{"compound": "Mn6O", "space_group": "P-31m", "system": "+1% uniaxial strain along [0001]", "method": "r²SCAN", "atomic volume [Å3/atom]": 10}
{"compound": "Nb7Co6", "space_group": "R-3m", "system": "-1% uniaxial strain along [0001]", "method": "PET-MAD-S 1.6 (machine-learned potential)", "atomic volume [Å3/atom]": 14}
{"compound": "tetragonal InLiO", "space_group": "P4/mmm", "method": "DFT-LDA", "lowest zone-center optical phonon frequency (negative if imaginary) [1/cm]": 82.35}
{"compound": "ferroelectric NaNO2", "system": "-1.2% (100) biaxial strain", "method": "PBE+D4", "calculated Eg [eV]": 2.5, "measured": "unstrained NaNO2 (Imm2): optical gap = 3.14 eV (293.15 K, optical absorption edge)"}
{"compound": "orthorhombic CoSb2", "method": "MACE-MPA-0 (machine-learned potential)", "atomic volume [Å3/atom]": 21}
{"compound": "SnMoS4", "system": "2D form", "method": "GGA-PBE", "mean density of states in a window of roughly ±0.2 eV centred on EF [states/eV per atom]": 0.402}
{"compound": "WSSe", "space_group": "P-6m2", "system": "P-6m2 order with 0% unlike pairs", "method": "HSE06@PBE", "calculated Eg [eV]": 1.3, "measured": "WSSe (P3m1): optical gap = 1.84 eV (film, 1 layer, photoluminescence band centre)"}
{"compound": "orthorhombic PdPtSn8", "space_group": "C222", "method": "DFT-LDA", "mean density of states in a window of roughly ±0.2 eV centred on EF [states/eV per atom]": 0.385}
{"compound": "monoclinic Bi3V3N8", "space_group": "Pm", "system": "uniaxial strain ε = -1.6% along [100]", "method": "GGA-PBEsol", "calculated Eg [eV]": 0.3}
{"compound": "cubic ordered GeZr0.5Ti0.5O3", "space_group": "Fm-3m", "method": "DFT-LDA", "remark": "doubtful: it includes the strain energy of another functional's geometry", "ΔEf [eV/atom]": -2.3}
{"compound": "trigonal Pb8C7Ge", "space_group": "P3m1", "system": "at 2 GPa", "method": "GGA-PBE", "calculated Eg [eV]": 0.0}
{"compound": "CsCl-type AgZn", "method": "GGA-PBE", "atomic volume [Å3/atom]": 16, "measured": "volume = 15.72 Å³/atom (diffraction)"}
{"compound": "monoclinic ordered In2S1.5Te1.5", "space_group": "C2/m", "system": "in the Sb4S3Te3 lattice", "method": "DFT-LDA", "calculated Eg [eV]": 0.0}
{"compound": "orthorhombic ordered Mg0.5Cd0.5SnSe2", "space_group": "Cmmm", "method": "MACE-MPA-0 (machine-learned potential)", "atomic volume [Å3/atom]": 25}
{"compound": "trigonal PbSn5C6", "space_group": "P3m1", "method": "PET-MAD-S 1.6 (machine-learned potential)", "lowest zone-center optical phonon frequency (negative if imaginary) [1/cm]": 48.83}
{"compound": "Mn3Ni3BiP2", "space_group": "P-6", "method": "GGA-PBE", "magnetic moment [μB per atom]": 1.0}
{"compound": "WSeTe", "system": "2D form, uniaxial Δa/a0 = +2.25%, with a the shortest lattice vector", "method": "HSE06@PBE", "remark": "doubtful", "EA [eV]": 3.6}
{"compound": "trigonal SnTiS3Se", "space_group": "P3m1", "system": "at 6 GPa", "method": "DFT-LDA", "atomic volume [Å3/atom]": 18}
{"compound": "trigonal InB2PAs2", "space_group": "P3m1", "method": "r2SCAN+D3(BJ)", "atomic volume [Å3/atom]": 17}
{"compound": "InBP2", "space_group": "R3m", "method": "PET-OMAD-S (machine-learned potential)", "bulk elastic modulus [GPa]": 88}
{"compound": "rhombohedral Bi3SbS6", "space_group": "R3m", "method": "SevenNet-0+D3(BJ) (machine-learned potential)", "lowest zone-center optical phonon frequency (negative if imaginary) [1/cm]": 16.07}
{"compound": "IrIn", "space_group": "Pm-3m", "system": "+2% biaxial strain in the (001) plane", "method": "GGA-PBE", "remark": "without LO-TO splitting", "ω_max(Γ) [1/cm]": 152}
{"compound": "monoclinic ZrRu3Si2Ge2", "space_group": "Pm", "method": "TPSS", "mean density of states in a window of roughly ±0.2 eV centred on EF [states/eV per atom]": 0.458}
{"compound": "orthorhombic CoNi3Si8", "space_group": "Pmmm", "system": "-0.75% (001) biaxial strain", "method": "PET-OMat-S (machine-learned potential)", "atomic volume [Å3/atom]": 13}